At the PBEsol level, cadmium polonide (CdPo) (space group #216) shows an E_f of -0.19 eV atom⁻¹.
At the r²SCAN+D3(BJ) level, InSbSe3 (space group #36) (+1.5% uniaxial strain along [100]) shows a mean atomic volume of 26.7 Å^3/atom.
According to HSE06, Au2IrZn3 (space group #123) has an E_f of -0.27 eV atom⁻¹.
At the PBEsol level, SSeTa (space group #10) shows a calculated band gap Eg of 0.00 eV. When SSeTa (1T, P-3m1) is measured, the band gap is 0 eV (a metal, no gap).
At the PBEsol level, Mo2CuAl (space group I4/mmm) shows a (ρλ)_ab of 7.281 10⁻¹⁶ Ω m² and a ρλ figure of merit for c-axis transport of 14.32 10⁻¹⁶ Ω m².
According to HSE06, BaMgCu2P2 (space group P-3m1) has a mean atomic volume of 18.8 Å^3/atom.
At the OFR2 level, AlInNi2Pt2Ti2 (space group #115) shows a calculated band gap Eg of 0.00 eV.
According to MACE-MPA-0 (machine-learned potential), O6ScY3 (space group #148) (+2% uniaxial strain along [11-20]) has a strain energy of 3.063 meV per atom and an applied uniaxial stress (σ > 0 for tension) of 3.402 GPa.
At the PBEsol level, FeGeIrRh (space group #216) shows a crystallographic density Dx of 13.17 g/cm³, a nearest-neighbor distance averaged over all atoms of 2.589 Å, a lattice constant a of 5.978 Å and an average distance from the Ir site to its 8 nearest neighbors of 2.589 Å.
According to PBEsol, Sr2Sc2O5 (space group C2/m) (on the lattice of Ba2Sc2O5) has a static dielectric constant of 23.1.
At the r²SCAN+SOC level, GaNb (space group #63) shows an E_f of -0.42 eV atom⁻¹.
At the RS-DDH level, Li3PSe3S (space group Cm) shows a calculated Eg^dir of 3.694 eV.
At the HSEsol+SOC level, BaLa2O3 (space group #164) (remark: without LO-TO splitting) shows a maximum zone-center phonon frequency (no LO-TO splitting) of 345 cm⁻¹.
According to PBEsol, Mg2Sc4Pd3Zn3 (space group Imm2) has an E_f of -0.58 eV atom⁻¹.
According to MS0, InMg2Rh3 (space group #65) has a DOS within ~0.2 eV of EF of 0.352 states/eV per atom.
According to GAM, FLuS (space group #129) has a static dielectric constant of 22.1.
According to PBEsol, Ga2NP (space group #26) has a calculated band gap Eg of 0.16 eV.
According to r²SCAN+D3(BJ)-ATM, rock-salt quicklime has a calculated Eg^dir of 4.569 eV. As measured, CaO (Fm-3m) has a smallest direct gap of 7.08 eV (assigned to Γ though others put the least direct gap at X, at an unstated temperature).
According to optB88-vdW, Ni7Zn (space group Fm-3m) has a mean atomic volume of 11.1 Å^3/atom.
According to r2SCAN, Ni2SnTa2 (space group #65) has a mean atomic volume of 15.4 Å^3/atom.
At the SG4 level, omega-phase titanium (+1.2% uniaxial strain along [1-100]) shows a lowest optical phonon frequency at Γ (imaginary shown as negative) of 141.1 cm⁻¹.
At the PBEsol level, CsF4O2OsRb (space group #8) (remark: doubtful) shows a static dielectric constant of 9.7.
At the PBEsol level, In2AlN3 (space group P-3m1) (at 6 GPa) (remark: without LO-TO splitting) shows a maximum zone-center phonon frequency (no LO-TO splitting) of 628 cm⁻¹.
According to LDA, GaLaSi (space group #12) has a mean atomic volume of 21.1 Å^3/atom.
At the PBEsol level, CdIn2LaZn (space group #107) shows a lowest optical phonon frequency at Γ (imaginary shown as negative) of 58.74 cm⁻¹, a 300 K lattice-scattering resistivity in the basal plane of 16.26 uOhm cm, a phonon-limited resistivity along the c axis at 300 K of 59.36 uOhm cm, a λ of 0.307 and an electron mean free path (EMFP) at 300 K of 13.31 nm.
According to r2SCAN, KNa2O3PS (space group #8) (-0.5% biaxial strain in the (001) plane) has a mean atomic volume of 16.3 Å^3/atom.
At the MACE-MPA-0 (machine-learned potential) level, ordered Cd0.75Zn0.25Se (space group #8) shows a B0 of 43 GPa.
At the r2SCAN level, PbSi2Sn3 (space group #44) shows a mean atomic volume of 30.7 Å^3/atom.
According to HSE06, CuMoRh (space group #44) has a lowest optical phonon frequency at Γ (imaginary shown as negative) of 154.7 cm⁻¹.
According to HSE06, Pb3SeSn2Te4 (space group #160) has a calculated band gap Eg of 0.78 eV.
According to vdW-DF3-opt1, CGeHf2 (space group #160) has a DOS within ~0.2 eV of EF of 0.414 states/eV per atom and an avg. Fermi velocity vF of 5.675 10⁵ m/s.
At the PBEsol on HSE06 bands+SOC level, ordered In0.5Ga0.5P (space group #156) shows a hole mobility in the ab plane at 300 K of 208.4 cm2/V·s, a hole mobility along the c axis at 300 K of 111.2 cm2/V·s, a hole mobility along the stress direction at 300 K of 208.4 cm2/V·s and a mean transverse hole mobility μh (⊥ loading axis, T = 300 K) of 159.8 cm2/V·s. When In0.5Ga0.5P (alloy, F-43m) is measured, the hole mobility is 40 cm²/(V s) (1e+18 carriers per cm³, 300 K, p-type, Zn-doped).